We ran r2SCAN on Hf$_{3}$ZrN$_{2}$ in No. 6 and found that its shear modulus μ is 112 GPa and its E is 281 GPa.
We ran r2SCAN on ZnSiAsP in I212121 and found that its r2SCAN-BTE phonon thermal conductivity at 300 K, maximised over all directions is 20.62 W/m·K.
We ran PBEsol on B2 FeCo and found that its phonon-limited resistivity along the most conductive direction at 300 K is 2.44 μΩ-cm, its average phonon-limited current spin polarization is 94 %, its magnitude of the mean spin polarization P of the phonon-limited conductivity is 94 % and its maximum spin polarization of the phonon-limited current over all directions is 94 %.
We ran r2SCAN on YRh2Zn3 in P6/mmm and found that its imaginary part of the interband dielectric function averaged over 800–2500 nm is 36.9, its ⟨σ$_{abs}$⟩/V over the 700–1350 nm band for a small sphere in H₂O is 5.7 μm² per μm³ and its ⟨σ$_{abs}$⟩/V over the 400–700 nm band for a small sphere in H₂O is 17.5 μm² per μm³.
We ran r2SCAN+rVV10 on a (0001)-oriented surface of Mo$_{2}$SeS$_{3}$ in No. 156 and found that its surface energy σ is 0.20 J/m2.
When LaNbSi in P4/nmm is calculated with r2SCAN, the phonon-limited resistivity along the most conductive direction at 300 K is 43.40 μΩ-cm.
We ran r2SCAN+U on Al3CrO6 in R3 and found that its incompressibility is 250 GPa.
Experiment gives Pd5Ga3 (Pbam) a volume of 14.35 Å³/atom (diffraction). We ran RPBE on Pd$_{5}$Ga$_{3}$ in No. 55 (compare: mixture) and found that its GGA-RPBE atomic volume is 15.43 Å³ per atom and its ΔE$_{f}$ (RPBE) is -0.607 eV per atom.
When BiSnTe3 in R3m is calculated with r2SCAN+rVV10, the incompressibility is 32 GPa.
We ran r2SCAN, with independent particles on NbMnSi in No. 189 and found that its extinction coefficient k of the film at 193 nm is 2.07, its film refractive index at 193 nm is 2.01 and its thickness giving an optical density (OD) of 3 at a wavelength of 193 nm is 51 nm.
We ran r2SCAN, for the best-conducting or the mean polarisation on V$_{5}$Cr in No. 65 (remark: above a zero of ε1 at 1.64 eV that is too damped to count) and found that its lowest plasmon energy for the electric field along the most conductive direction or averaged over directions is 10.51 eV.
We ran perturbation theory (r2SCAN) on KMgBO$_{3}$ in No. 198 and found that its clamped-ion permittivity ε$_{∞}$ used for AMSET transport calculations is 2.4.
When BaPbSi$_{2}$O$_{6}$ in No. 63 is calculated with an optimally tuned hybrid with spin-orbit coupling, the theoretical band gap is 6.13 eV.
When YIn$_{3}$S$_{6}$ in No. 11 (element: S, site: S6) is calculated with BSE on r2SCAN, the BSE depth of the lowest-energy S K-edge XAS peak below the CBM is -3.9 eV and the X-ray linear dichroism (XLD) at the sulfur K edge is 0.09 Mb.
We ran r2SCAN on the (110) surface of K3AlO3 in C2/m and found that its surface energy σ is 0.50 J/m2.
When BaCu(AsO$_{4}$)F in No. 19 (temperature: 300) is calculated with Boltzmann equation in the hybrid HSE06, the mean relative phonon linewidth at 300 K (BTE, HSE06) is 4.98 % and the coherence (tunnelling) conductivity normalised to total κ$_{L}$ at 300 K (HSE06 + BTE) is 41.44 %.